AlB2-type niobium diboride (space group P6/mmm) | PET-OMAD-S (machine-learned potential) | mean atomic volume: 9.1 Å^3/atom
rhombohedral V3InO6 (space group R3) | PET-OMat-S (machine-learned potential) | mean atomic volume: 11.3 Å^3/atom
InGaO3 (space group R32), -1.2% biaxial strain in the (0001) plane | RPBE | mean atomic volume: 12.0 Å^3/atom; vs measured: unstrained InGaO3 (P63/mmc): volume 11.42 Å³/atom (diffraction)
orthorhombic NdCoAs (space group Pnma) | PBE | mean atomic volume: 18.9 Å^3/atom
trigonal MgGeN2 (magnesium germanium nitride) (space group P3m1) | PET-OMat-S (machine-learned potential) | mean atomic volume: 12.3 Å^3/atom
SrNbO3 (space group Cmcm), at 5 GPa | PET-OMat-S (machine-learned potential) | mean atomic volume: 12.8 Å^3/atom; vs measured: SrNbO3 (Pnma) at ambient pressure: volume 13.07 Å³/atom (diffraction)
tetragonal TaO2F (tantalum dioxide fluoride) (space group P42/mmc), +1.5% biaxial strain in the (001) plane | PET-OMat-S (machine-learned potential) | mean atomic volume: 15.8 Å^3/atom
β-tin elemental silicon | PBE | mean atomic volume: 15.3 Å^3/atom; vs measured: Si (Fd-3m): volume 20.02 Å³/atom (diffraction)
monoclinic Pd2Ni2GeSi3 (space group Pm), -1.5% biaxial strain in the (001) plane | WC | mean atomic volume: 13.6 Å^3/atom
BiGaS2Te (space group Imm2) | PBEsol | mean atomic volume: 30.8 Å^3/atom
orthorhombic SnGeSi2O8 (space group Imm2), +2.4% biaxial strain in the (100) plane | rigid-ion Morse (force field) | mean atomic volume: 9.8 Å^3/atom
orthorhombic Ni5CoSi2Ge (space group Amm2) | PBEsol | mean atomic volume: 10.9 Å^3/atom
cubic TiO2 (titanium(IV) oxide) (space group Fd-3m), +2.4% biaxial strain in the (001) plane | MACE-MPA-0 (machine-learned potential) | mean atomic volume: 25.0 Å^3/atom; vs measured: unstrained TiO2 (P42/mnm): volume 10.38 Å³/atom (diffraction)
rhombohedral Hf4ZrCN4 (space group R3m) | PET-OMat-S (machine-learned potential) | mean atomic volume: 11.9 Å^3/atom
rhombohedral ZrCl (zirconium(I) chloride) (space group R-3m) | PBE+D3(BJ) | mean atomic volume: 22.2 Å^3/atom; vs measured: volume 22.37 Å³/atom (diffraction)
Co4Hf4Ge7 (space group I4/mmm), -1% biaxial strain in the (001) plane | PET-OMat-S (machine-learned potential) | mean atomic volume: 14.9 Å^3/atom
RuGa (space group Pnma) | PBE | mean atomic volume: 15.2 Å^3/atom; vs measured: RuGa (Pm-3m): volume 13.64 Å³/atom (diffraction)
InGa2AlO6 (space group R3), +0.5% uniaxial strain along [1-100] | SevenNet-0 (machine-learned potential) | mean atomic volume: 10.5 Å^3/atom
tetragonal LiPt2CrO4 (space group P4/nmm) | PBE+U | mean atomic volume: 12.8 Å^3/atom
trigonal MgCd2S2Se (space group P3m1) | PBEsol | mean atomic volume: 25.1 Å^3/atom
monoclinic Si5GeN8 (space group Pm), +4.5% biaxial strain in the (001) plane | PBE | mean atomic volume: 11.6 Å^3/atom
orthorhombic PtCo2GaAl2 (space group Cmmm) | PBE | mean atomic volume: 12.9 Å^3/atom
rhombohedral NbSi6C7 (space group R3m), +1% biaxial strain in the (0001) plane | r2SCAN | mean atomic volume: 11.1 Å^3/atom
orthorhombic TaNb2Ru9 (space group Cmmm), +0.8% biaxial strain in the (100) plane | r2SCAN | mean atomic volume: 14.7 Å^3/atom
orthorhombic Cd2SSe (space group I212121), -2% biaxial strain in the (001) plane | Stillinger-Weber (force field) | mean atomic volume: 25.6 Å^3/atom
K2Hg3Ge2Te8 (space group C2) | PET-OMat-S (machine-learned potential) | mean atomic volume: 38.9 Å^3/atom
cubic InBi (indium monobismuthide) (space group Fm-3m) | r2SCAN | mean atomic volume: 30.7 Å^3/atom; vs measured: InBi (P4/nmm): volume 29.88 Å³/atom (diffraction)
cubic ZrZn3 (space group Pm-3m) | PBE | mean atomic volume: 16.9 Å^3/atom
orthorhombic Ta2W3Ge2Si8 (space group Fmm2), +2% biaxial strain in the (001) plane | MACE-MPA-0 (machine-learned potential) | mean atomic volume: 14.6 Å^3/atom
tetragonal Mg2TeS (space group P-4m2) | AM05 | mean atomic volume: 28.3 Å^3/atom
rhombohedral Al4HfZrC5 (space group R3m), at 4.5 GPa | PET-OMAD-S (machine-learned potential) | mean atomic volume: 11.5 Å^3/atom
rhombohedral Cu3SbTe4 (space group R3m), at 1.5 GPa | r2SCAN | mean atomic volume: 27.2 Å^3/atom